Simulation summary

With r²SCAN+U, we obtain for AlMo7O12 in R-3, #148 a bulk modulus of 197 GPa.
Calculations on FePt6Cu in Fm-3m, #225 with r2SCAN yield a bulk modulus of 246 GPa.
Calculations on Cs6InSb3 in P21/m, #11 with r²SCAN+rVV10 yield a bulk modulus of 15 GPa.
With r2SCAN, we obtain for Cd3ZnCr8S16 in P63mc, #186 a bulk modulus of 89 GPa.
With r2SCAN, we obtain for CrTi2V2S6 in R-3 a bulk modulus of 93 GPa.
As measured, BaO (Fm-3m) has a bulk modulus of 75.4 GPa. Calculations on BaO in P-43m, #215 with r2SCAN yield a bulk modulus of 22 GPa.
Calculations on Cs2Mg3Te4 in Ibam, #72 with r²SCAN+rVV10 yield a bulk modulus of 20 GPa.
With r²SCAN+rVV10, we obtain for CsNaMn2P2 in P4/nmm, #129 a bulk modulus of 30 GPa.
Calculations on BaYCuFeO5 in I4/mmm, #139 with r²SCAN+U yield a bulk modulus of 136 GPa.
Calculations on Co5AlSi2 in Immm, #71 with PBEsol yield a bulk modulus of 224 GPa.
With r²SCAN+U+rVV10, we obtain for Co2B6O9F3(NO3) in P1 a bulk modulus of 60 GPa.
With r2SCAN, we obtain for Ti5B8C in R-3m, #166 a bulk modulus of 259 GPa.